Ru₃W in Pmm2 | PBEsol | formation energy from the elements 0.0 eV atom⁻¹
Sr₂GeO₄ in I4/mmm, +0.5% biaxial strain in the (001) plane | r2SCAN | E_strain 0.374 meV/atom | mean biaxial stress (tension positive) 1.177 GPa
CdLi₂GeBr₆ in R3 | LDA | electron band mass 1.01 m_e
AlIn₃Se₆ in R3 | r2SCAN (remark: without LO-TO splitting) | highest-frequency Γ mode without LO–TO splitting 254 cm⁻¹
Mn₃PdB₂ in Fmm2 | optB86b-vdW (remark: doubtful: it includes the strain energy of another functional's geometry) | formation energy from the elements -0.1 eV atom⁻¹
GaInSe₂ in Cm | PBEsol | formation energy from the elements -0.5 eV atom⁻¹
GaS in R-3m, +1.5% shear strain between [11-20] and [0001] | BEEF-vdW (remark: without LO-TO splitting) | highest-frequency Γ mode without LO–TO splitting 348 cm⁻¹; vs experiment: GaS (3R rhombohedral R-3m): highest zone-centre phonon = 362 cm⁻¹ (film, Raman)
gray As, -2% uniaxial strain along [11-20] | HSE06+D3(BJ) | lowest optical phonon frequency at Γ (imaginary shown as negative) 186.9 cm⁻¹
TaTi₅ in P-1 | SevenNet-l3i5 (machine-learned potential) | lowest optical phonon frequency at Γ (imaginary shown as negative) -44.14 cm⁻¹
Y₆P₃TeSe₂ in C2/m | r2SCAN | calculated density 5.189 g/cm3 | average nearest-neighbor distance 2.817 Å | length of lattice vector a 7.037 Å | unit-cell parameter b 12.19 Å | c 7.198 Å | angle β between the conventional lattice vectors a and c 109.0 degrees
CaHfN2 in P4/nmm | HSE06 | theoretical bandgap energy 2.9 eV
Al₂W₃Ti₃C₄ in P-3m1 | PET-MAD-S 1.6 (machine-learned potential) | lowest optical phonon frequency at Γ (imaginary shown as negative) 65.75 cm⁻¹
RbVOBrCl3 in P1 | r2SCAN (remark: doubtful) | total (electronic + ionic) dielectric constant 6
Mg5ZnO6 in P-3m1, at 10 GPa | PBEsol (remark: without LO-TO splitting) | highest-frequency Γ mode without LO–TO splitting 717 cm⁻¹
MnYSi in P4/nmm | revTPSS | density of states within about 0.2 eV of the Fermi energy 0.679 states/eV per atom | spin polarisation near the Fermi level -46.50 % | maximum spin magnetic moment on a single atom 2.253 Bohr magnetons
YFAt₂ in Cm | r²SCAN+D3(BJ) | highest zone-center phonon frequency of the computed cell 274.7 cm⁻¹
AlInAgMg in Cm | PBEsol | bulk modulus 60 GPa
TiMo2SiC4 in P3m1 | HSE06 | mean atomic volume 12 A^3/atom
hcp Au in P63/mmc | r²SCAN+rVV10 (remark: doubtful) | average band velocity magnitude at E_F 13.93 10⁵ m/s
Ca₂Sr₆N₄Se in R3m | PBEsol | highest zone-center phonon frequency of the computed cell 434.5 cm⁻¹ | mixing enthalpy with respect to F-43m Ca₈N₄Se and F-43m Sr₈N₄Se -1.750 meV/atom
CdAgLaSb₂ in P3m1, at 1 GPa | PBEsol (remark: without LO-TO splitting) | highest-frequency Γ mode without LO–TO splitting 153 cm⁻¹
spinel Ni₂GeO₄ | PBEsol+SOC | theoretical bandgap energy 0.7 eV
Rh3Pt6ZnCd2 in C2/m | PBEsol | bulk modulus 234 GPa
NbTi₂C₂Si in P-6m2 | PET-MAD-S 1.6 (machine-learned potential) (remark: without LO-TO splitting) | highest-frequency Γ mode without LO–TO splitting 632 cm⁻¹
w-BN in P6₃mc, +2.4% uniaxial strain along [11-20], other dimensions held | PBEsol | theoretical bandgap energy 5.0 eV; vs experiment: unstrained BN (hexagonal, P63/mmc): band gap = 6.4 eV (approximate)
YFClI in R3m | r²SCAN+D3(BJ) | shear modulus (VRH average) 15.28 GPa | Young's modulus (Voigt–Reuss–Hill average) 39.31 GPa | C11 103.3 GPa | C12 46.15 GPa | C13 7.50 GPa
YAlIn2F8 in P-1 | r2SCAN | mean atomic volume 16 A^3/atom
Hg4S2SeTe in P3m1 | r2SCAN | calculated density 7.638 g/cm3 | average nearest-neighbor distance 2.624 Å | length of lattice vector a 4.346 Å | c 14.26 Å | ⟨d⟩ from the Hg site to its 4 NNs 2.670 Å
In₂ZnO₄ in Cmcm | r²SCAN+D3(BJ)-ATM | mean atomic volume 12 A^3/atom
ScLuAsTe in R3m | HSE06 (remark: without LO-TO splitting) | highest-frequency Γ mode without LO–TO splitting 249 cm⁻¹
TiRhAs in F-43m | PBEsol | reciprocal of the direction-averaged inverse hole effective mass 0.586 m_e | shear modulus (VRH average) 61.23 GPa | Young's modulus (Voigt–Reuss–Hill average) 164.1 GPa | C11 227.1 GPa | C12 143.4 GPa
Zr₃N₂ in R-3m, +2.4% uniaxial strain along [1-100] | PBEsol | theoretical bandgap energy 0.0 eV